Simulation summary

H2 Li1 Na1 (P4/mmm, tetragonal) by DFT (PBEsol) => Debye temperature from elastic constants 705.7 K
Co2 Sn1 V1 (Fm3̄m, cubic) by DFT (PBEsol) => Debye temperature from elastic constants 393.2 K
nickel by r2SCAN+rVV10 => Debye temperature from elastic constants 520.5 K [experiment: Debye temperature 375 K (coarse-grained)]
C1 Ge11 (Cm, monoclinic) by SevenNet-0 (machine-learned potential) => Debye temperature from elastic constants 218.2 K
Al1 In3 N4 (Pm, monoclinic) by SevenNet-l3i5 (machine-learned potential) => Debye temperature from elastic constants 430.1 K
wurtzite GaN (P63mc) by DFT (PBEsol) => Debye temperature from elastic constants 616.3 K [experiment: Debye temperature 600 K (wurtzite)]
C11b NbSi2 (I4/mmm) by DFT (PBEsol) => Debye temperature from elastic constants 670.6 K [experiment: NbSi2 (P6222): Debye temperature 579 K (calorimetric, low-temperature specific heat)]
As2 In3 P1 (Imm2, orthorhombic) by PBEsol+D3(BJ) => Debye temperature from elastic constants 254.0 K